Calculated properties

At the MS2 level, CGe₂O₆ in C2, #5 (lattice fixed to that of Si₂CO₆) shows a theoretical smallest direct gap of 4.439 eV.

At the r2SCAN meta-GGA level, YAgSn in P-62m shows a density of states within about 0.2 eV of the Fermi level of 0.137 states/eV per atom.

At the GFN1-xTB (tight binding) level, Ge₃Sn in P-4m2, #115 shows a volume of 26 Å³ per atom.

According to SCAN, YKO2 in P63/mmc (at 1.5 GPa) has a theoretical smallest direct gap of 1.724 eV.

According to DFT (PBEsol), wurtzite CdSe in P6₃mc, #186 has a theoretical band gap of 0.5 eV. In the lab, it shows a band gap of 1.74 eV (300 K).

According to DFT (PBEsol), HfLu₂O₇Si in Cm, #8 (remark: doubtful) has a hole mass (harmonic mean over directions) of 1.539 m_e.

At the DFT (PBE) level, a freestanding sheet of As₃P₃Pb₂Si₄ (remark: doubtful) shows an ionization potential of 5.2 eV.

According to DFT (PBE), CdO₂Zn in Cm, #8 (biaxially strained by -3% in the (001) plane) (remark: doubtful: the gap is so narrow that the bands may be crossed or inverted) has a theoretical band gap of 0.0 eV.

According to DFT (PBEsol), CuO₄Sn₂Zn in P4mm, #99 has a theoretical band gap of 0.0 eV.

At the DFT-LDA level, ScGa2AlN4 in P-42m shows a mean electron mass of 0.28 electron masses.

At the GFN1-xTB (tight binding) level, Mo₃NbS₇Se in P3m1, #156 (remark: doubtful: it relaxed to a cell whose proportions differ from the given one's by over 8%) shows a density of states within about 0.4 eV of the Fermi level of 0.259 states/eV per atom.

At the DFT (PBE) level, OSb in Pm-3m, #221 shows a volume of 17 Å³ per atom.

According to SevenNet-0+D3(BJ) (machine-learned potential), Bi₂Te₃ in R-3m, #166 (at 4.5 gigapascals) has a bulk modulus of 69 GPa. When Bi2Te3 (alpha, rhombohedral tetradymite, R-3m) at ambient pressure is measured, the bulk modulus is 32.5 GPa.

At the DFT (PBE) level, BaNi₁₀Zr in P6/mmm, #191 (biaxially strained by -2% in the (0001) plane) shows a lattice constant a of 4.806 Å, a lattice constant c of 8.135 Å, a density of 8.320 g/cm³, a mean distance to the nearest neighbour of 2.484 Å, a shortest distance from Ni to its first shell of neighbours of 2.402 Å and a longest distance from Ni to its first shell of neighbours of 2.775 Å.

According to revPBE, Ge₃Pt₄Si in Pm, #6 (remark: doubtful: it includes the strain energy of another functional's geometry) has an energy of formation of -0.5 eV per atom.

According to DFT (PBEsol), rock-salt NSc (biaxially strained by +1% in the (001) plane) has a lowest optical phonon at the zone centre (negative if imaginary) of 275.2 cm⁻¹.

According to PET-OMat-S (machine-learned potential), BaLaTi2O6 in Fm-3m (+3.38% shear strain between [001] and [110]) has an energy relative to the unstrained cell of 4.178 meV/atom and a shear stress of 3.102 GPa.

According to GFN1-xTB (tight binding), HfO₈Ti₃ in Cm, #8 has a mean electron mass of 2.10 electron masses.

According to DFT (PBE), As₄Ca₄GaLi in Cm, #8 (uniaxial [001] strain of +2.4%) has a lowest optical phonon at the zone centre (negative if imaginary) of 77.29 cm⁻¹.

At the GFN1-xTB (tight binding) level, GeSi₆Sn in P-42m, #111 (at 0.5 gigapascals) (remark: without LO-TO splitting) shows a top optical phonon of 450 cm⁻¹.

According to PBE+D3(BJ), alpha-GaPO4 in P3121 has a theoretical smallest direct gap of 4.453 eV. In the lab, it shows a band gap of 7.1 eV.

At the DFT (PBEsol) level, TaVO5 in P21/m (+6.75% shear strain between [100] and [010]) shows a theoretical band gap of 1.5 eV.

At the PBEsol0 level, SnF2 in P41212 (+2% biaxial strain in the (110) plane, other dimensions held) (remark: doubtful: it includes the strain energy of another functional's geometry) shows an energy relative to the unstrained cell of 5.310 meV/atom.

At the AM05 level, AlN₄Sc₃ in Pmmm, #47 shows a lowest optical phonon at the zone centre (negative if imaginary) of 102.2 cm⁻¹.